DFT results

In the lab, AlSb (F-43m) shows a = 6.14 Å (cubic) and a density of 4.28 g/cm³.
Task: estimate the PBE result for cubic AlSb (space group F-43m, #216).
Answer: a 6.232 Å, density ρ 4.081 g cm⁻³, avg. NN distance rNN 2.699 Å and average bond length from Al to its 4 closest atoms 2.699 Å

Task: estimate the r²SCAN result for hexagonal SnGe₃ (space group P-6m2, #187).
Answer: a 4.173 Å and cell length c 13.69 Å

Task: estimate the r²SCAN+D3(BJ) result for Bi substituting for Nb (site 1 of 2) in Nb2WMoS8 (space group Pmm2) (12.5% Bi).
Answer: a 3.272 Å, b-axis lattice constant 12.19 Å, cell length c 5.727 Å, average distance from the dopant site to its 6 nearest neighbors 2.685 Å and relative change in mean atomic volume 2.009 %

Q: What does PBEsol give for an In substitutional on Si (In(Si)) (site 2 of 3) in monoclinic SnSi₃Ge₄ (space group C2, #5) (substitution level 1/12)?
A: The a is 8.086 Å, the b-axis lattice constant is 22.87 Å, the cell length c is 5.684 Å, the average distance from the dopant site to its 4 nearest neighbors is 2.588 Å and the relative change in mean atomic volume is 1.740 %.

Task: estimate the PBEsol result for rhombohedral InGa₂AlSe₆ (space group R3, #146).
Answer: a 6.571 Å and cell length c 17.68 Å

Q: What does r²SCAN give for orthorhombic HfZrTi₂N₄ (space group Pmmm, #47)?
A: The a is 3.128 Å, the b-axis lattice constant is 4.411 Å and the cell length c is 6.262 Å.

Task: estimate the PBEsol result for Se substituting for P in MnP-type FeP (space group Pnma) (under +4.5% of biaxial strain in the (001) plane, 1 in 16).
Answer: a 5.328 Å, b-axis lattice constant 3.140 Å, cell length c 5.571 Å, average distance from the dopant site to its 6 nearest neighbors 2.368 Å and relative change in mean atomic volume 0.469 %

Experiment gives Bi2O2Se (I4/mmm) a = 3.88, c = 12.16 Å (tetragonal layered).
Q: What does PBE give for tetragonal Bi₂O₂Se (space group I4/mmm, #139)?
A: The a is 3.927 Å, the cell length c is 12.40 Å, the density ρ is 9.185 g cm⁻³, the avg. NN distance rNN is 2.538 Å and the shortest interatomic contact is 2.342 Å.

Task: estimate the PBE+D3(BJ) result for a Cl substitutional on S (Cl(S)) (next to 3 Mo) in hexagonal MoVS₄ (space group P-6m2, #187) (substitution level 1/16).
Answer: a 3.137 Å, cell length c 11.69 Å, average distance from the dopant site to its 3 nearest neighbors 2.453 Å and relative change in mean atomic volume -1.393 %

Q: What does PBE+D3(BJ) give for hexagonal SbVS₄ (space group P-6m2, #187)?
A: The a is 3.346 Å and the cell length c is 11.93 Å.

Q: What does PBE give for a sheet of HfZrSeS5?
A: The a is 3.660 Å, the b-axis lattice constant is 5.145 Å, the avg. NN distance rNN is 2.389 Å, the vertical distance between the top and bottom atoms is 6.141 Å and the mean nearest-neighbour distance of S is 2.329 Å.

Task: estimate the PBE+D3(BJ) result for monoclinic MoReS₂Se₂ (space group Cm, #8).
Answer: a 12.57 Å, b-axis lattice constant 3.173 Å, cell length c 5.559 Å, density ρ 7.638 g cm⁻³, avg. NN distance rNN 2.428 Å and β angle of the conventional unit cell 98.66 °

Q: What does PBE give for a Se substitutional on S (Se(S)) (next to 3 Al and 1 Ga) in triclinic GaAlS₃ (space group P-1, #2) (substitution level 1/18) (remark: doubtful: the cells may differ in a second way, such as a distortion that only some of them made, so their differences needn't come from the stated change)?
A: The a is 3.647 Å, the b-axis lattice constant is 7.060 Å, the cell length c is 8.007 Å and the relative change in mean atomic volume is 1.031 %.

Task: estimate the PBEsol result for a Si substitutional on P (Si(P)) (site 6 of 6) in monoclinic In₂Ga₃AlP₆ (space group Cm, #8) (x_Si = 8.33%).
Answer: a 20.57 Å, b-axis lattice constant 3.919 Å, cell length c 6.542 Å, average distance from the dopant site to its 4 nearest neighbors 2.416 Å and relative change in mean atomic volume 0.655 %

Task: estimate the PBE result for O substituting for C (next to 3 Nb and 2 Ta) in TaNbC2 (space group P-6m2) (25% O).
Answer: a 3.711 Å, cell length c 4.410 Å, average distance from the dopant site to its 5 nearest neighbors 2.186 Å and relative change in mean atomic volume -0.417 %

Q: What does PBE give for an In substitutional on Ta (In(Ta)) in hexagonal TaSiC₂ (space group P6₃mc, #186) (substitution level 1/8)?
A: The a is 3.216 Å, the cell length c is 11.20 Å, the average distance from the dopant site to its 4 nearest neighbors is 2.209 Å and the relative change in mean atomic volume is 0.888 %.

Q: What does PBE give for monoclinic Ti₄Mo₄C₅ (space group Cm, #8)?
A: The a is 10.41 Å, the b-axis lattice constant is 6.093 Å and the cell length c is 6.050 Å.

Q: What does PBE+D3(BJ) give for Zn substituting for In in InGa3Te4 (space group P3m1) (1 in 4)?
A: The a is 4.127 Å, the cell length c is 16.57 Å, the average distance from the dopant site to its 4 nearest neighbors is 2.584 Å and the relative change in mean atomic volume is -1.825 %.

Q: What does PBE+D3(BJ) give for a Sn substitutional on Al (Sn(Al)) (site 4 of 4) in trigonal Al₄Se₃S (space group P3m1, #156) (x_Sn = 25%)?
A: The a is 3.689 Å, the cell length c is 16.30 Å, the average distance from the dopant site to its 4 nearest neighbors is 2.660 Å and the relative change in mean atomic volume is 0.928 %.

Q: What does PBE give for MgZn2S2Se (space group P3m1)?
A: The a is 3.964 Å, the cell length c is 9.804 Å, the density ρ is 3.710 g cm⁻³, the avg. NN distance rNN is 2.410 Å and the shortest interatomic contact is 2.355 Å.

Experiment gives KCdSb (P4/nmm) a = 4.778, c = 8.277 Å (tetragonal, powder XRD).
Task: estimate the PBEsol result for tetragonal KCdSb (space group P4/nmm, #129).
Answer: a 4.776 Å and cell length c 8.193 Å

Q: What does PBE+D3(BJ) give for monoclinic HfTiS₂Se₂ (space group Pm, #6)?
A: The a is 5.819 Å, the b-axis lattice constant is 3.549 Å, the cell length c is 6.144 Å, the density ρ is 5.869 g cm⁻³, the avg. NN distance rNN is 2.494 Å and the β angle of the conventional unit cell is 90.07 °.

Task: estimate the PBE result for a S substitutional on Sb (S(Sb)) (site 2 of 4) in monoclinic In₃GaSb₄ (space group Cm, #8) (x_S = 6.25%).
Answer: a 15.22 Å, b-axis lattice constant 4.611 Å, cell length c 7.988 Å, average distance from the dopant site to its 4 nearest neighbors 2.687 Å and relative change in mean atomic volume -1.013 %

Q: What does PBEsol give for a Sn substitutional on Ti (Sn(Ti)) (next to 3 S and 3 Se) in monoclinic Ti₃SeS₂ (space group Cm, #8) (substitution level 1/18)?
A: The a is 8.713 Å, the b-axis lattice constant is 3.294 Å, the cell length c is 6.581 Å, the average distance from the dopant site to its 6 nearest neighbors is 2.658 Å and the relative change in mean atomic volume is 2.723 %.

Q: What does PBE give for ScNbB2 (space group Pmn21)?
A: The a is 3.162 Å, the b-axis lattice constant is 6.478 Å and the cell length c is 4.778 Å.

Task: estimate the PBEsol result for rhombohedral GeSi₉ (space group R3m, #160).
Answer: a 3.864 Å and cell length c 47.28 Å

Q: What does PBE give for Pd substituting for Ru in RuNiSi4 (space group P4/mmm) (1 in 4)?
A: The a is 3.901 Å, the cell length c is 5.675 Å, the average distance from the dopant site to its 8 nearest neighbors is 2.504 Å and the relative change in mean atomic volume is 1.002 %.

Task: estimate the PBEsol result for CuPt-ordered GaAlAs₂.
Answer: a 4.022 Å and cell length c 19.70 Å

Q: What does PBE+D3(BJ) give for rhombohedral WSTe (space group R3m, #160)?
A: The a is 3.324 Å, the cell length c is 19.13 Å, the density ρ is 9.344 g cm⁻³, the avg. NN distance rNN is 2.523 Å and the average spacing between adjacent layers is 6.378 Å.

Task: estimate the PBE result for monoclinic RbCd₄As₃ (space group C2/m, #12).
Answer: a 7.898 Å, b-axis lattice constant 4.565 Å, cell length c 12.80 Å, density ρ 5.586 g cm⁻³, avg. NN distance rNN 2.827 Å and average bond length from As to its 4 closest atoms 2.758 Å

Q: What does r²SCAN give for a N substitutional on C (N(C)) (site 2 of 4) in trigonal ZrTa₂C₃ (space group P-3m1, #164) (substitution level 1/18)?
A: The a is 3.209 Å, the cell length c is 15.74 Å, the average distance from the dopant site to its 6 nearest neighbors is 2.316 Å and the relative change in mean atomic volume is -0.259 %.

Task: estimate the PBE result for rhombohedral Hf₂Ti₂C₃N (space group R-3m, #166).
Answer: a 3.178 Å and cell length c 30.80 Å